Within PBE, tetragonal ErCoGa5 [P4/mmm, no. 123] is found to have a net moment of 0.35 μB/atom.
orthorhombic AlIn3N4 [Pmm2, no. 25] was studied in MACE-MPA-0 (machine-learned potential) (remark: doubtful: it includes the strain energy of another functional's geometry), where its energy of formation equals 0.09 eV/atom.
Within PBEsol, PtSi [P63mc] is found to have a density of 9.795 g/cm³, a mean distance to the nearest neighbour of 2.321 Å, a lattice constant a of 3.553 Å, a lattice constant c of 6.921 Å and a shortest distance from Pt to another atom of 2.321 Å. Measurements on PtSi (MnP type, Pnma) find a density of 12.4 g/cm³.
trigonal Cd3BeSe3Te [P3m1, no. 156] was studied in PBEsol (remark: doubtful), where its static permittivity equals 10.5.
Within r2SCAN+D3(BJ), Al4Te2SeS [P31m] is found to have a calculated band gap of 1.15 eV.
Within HSE06, hexagonal ScBN2 [P-6m2, no. 187] (on the lattice of AlBN2) is found to have a calculated band gap of 0.00 eV.
BaNbO2S [P4/mmm] was studied in MACE-MPA-0 (machine-learned potential), where its bulk modulus equals 115 GPa.
Fe4Co3Pd [Cmmm] was studied in LDA (remark: doubtful: it includes the strain energy of another functional's geometry), where its energy of formation equals 0.12 eV/atom.
monoclinic In3YAl2N6 [Cm, no. 8] was studied in HSE06@PBE, where its calculated smallest direct gap equals 1.912 eV.
Within revTPSS, hexagonal PtZn [P63/mmc, no. 194] is found to have a volume of 16.1 Å³/atom. Experimentally, PtZn (P4/mmm) has a volume of 14.40 Å³/atom (diffraction).
Within PBE+D3(BJ), In2SeS [P-6m2] (-1.6% biaxial strain in the (0001) plane) is found to have a lattice constant a of 3.881 Å, a lattice constant c of 16.59 Å, a density of 5.227 g/cm³, a mean distance to the nearest neighbour of 2.578 Å, a shortest distance from In to its first shell of neighbours of 2.532 Å and a longest distance from In to its first shell of neighbours of 2.787 Å.
Within GLLB-SC, cubic Li3Sb [Fm-3m, no. 225] (+2.4% biaxial strain in the (111) plane, other dimensions held) is found to have a hole mass (harmonic mean over directions) of 0.318 m_e.
cubic SrNbO3 [Pm-3m, no. 221] was studied in PBEsol, where its volume equals 13.0 Å³/atom. In the lab, SrNbO3 (Pnma) shows a volume of 13.07 Å³/atom (diffraction).
ZrMoN2 [P-6m2] (+2% biaxial strain in the (10-10) plane, other dimensions held) was studied in r2SCAN+rVV10, where its density of states within about 0.2 eV of the Fermi level equals 0.302 states/eV per atom.
Within MACE-MPA-0 (machine-learned potential), NaEuGa6 [P4/mmm] is found to have a volume of 20.6 Å³/atom.
Within LDA, orthorhombic Pb3ZrTi2O9 [Pmm2, no. 25] (+3% biaxial strain in the (010) plane, other dimensions held) is found to have a calculated band gap of 1.96 eV.